Computed values

According to r²SCAN+rVV10, Al2 Mg3 Tl4 [No. 12] has an average volume per atom of 23 Å^3/atom.
At the GGA-PBEsol level, Cr2 Hf1 Mn6 Zr3 [No. 160] shows an average volume per atom of 14 Å^3/atom.
According to SOGGA11, As2 Be1 Si1 [No. 31] has an average volume per atom of 19 Å^3/atom.
At the r²SCAN level, Cu3 Ni3 Sn2 [No. 6] shows an average volume per atom of 13 Å^3/atom.
At the GGA-PBEsol level, Er1 Ru2 Sn1 [No. 139] shows an average volume per atom of 17 Å^3/atom.
According to r²SCAN, Co2 Cu6 Ni1 Pt7 [No. 1] has an average volume per atom of 13 Å^3/atom.
According to rVV10, Fe2 Nb1 Te3 [No. 11] has an average volume per atom of 24 Å^3/atom.
At the GGA-PBEsol level, CaMg2Ir [Cmcm] shows an average volume per atom of 22 Å^3/atom.
At the PET-MAD-S 1.6 (machine-learned potential) level, Ca2 Cl1 Cs2 F3 H2 [No. 69] shows an average volume per atom of 21 Å^3/atom.
At the GGA-PBEsol level, B4P2AsSb [Cm] shows an average volume per atom of 13 Å^3/atom.
At the PET-MAD-S 1.6 (machine-learned potential) level, Sr2Ir2Si5Ge [Amm2] shows an average volume per atom of 19 Å^3/atom.
At the r²SCAN level, Al1 Ga2 Rh4 Y1 [No. 166] shows an average volume per atom of 15 Å^3/atom.
According to N12, Zr3TiNb2Sb2 [I4mm] has an average volume per atom of 20 Å^3/atom.
At the GGA-PBEsol level, Co3 Mo1 Nb3 [No. 183] shows an average volume per atom of 14 Å^3/atom.
At the GGA-PBEsol level, Ba3 Bi2 S1 Sr1 [No. 71] shows an average volume per atom of 41 Å^3/atom.
At the r²SCAN level, Co4Pt3 [I4/mmm] shows an average volume per atom of 13 Å^3/atom.
According to GGA-PBEsol, Pb2SeTe [I41/amd] has an average volume per atom of 31 Å^3/atom.
At the PET-OMAD-S (machine-learned potential) level, 3R-calcium digermanide shows an average volume per atom of 23 Å^3/atom.
At the r²SCAN+D3(BJ) level, Hf1 Se1 Te2 [No. 6] shows an average volume per atom of 28 Å^3/atom.
According to PET-MAD-S 1.6 (machine-learned potential), Cl6 Fr2 In1 Sc1 [No. 225] has an average volume per atom of 33 Å^3/atom.
At the r²SCAN+D3(BJ)-ATM level, F3 Li2 Rb1 [No. 139] shows an average volume per atom of 12 Å^3/atom.
In experiments on GaF3 (R-3c), the volume is 11.77 Å³/atom (293 K, diffraction). At the GGA-PBEsol level, GaF3 [R-3c] shows an average volume per atom of 12 Å^3/atom.
According to r²SCAN, Co1 Cu2 Mo1 Nb3 Ni1 [No. 25] has an average volume per atom of 14 Å^3/atom.
At the PET-MAD-S 1.6 (machine-learned potential) level, N6 Sc5 Y1 [No. 10] shows an average volume per atom of 12 Å^3/atom.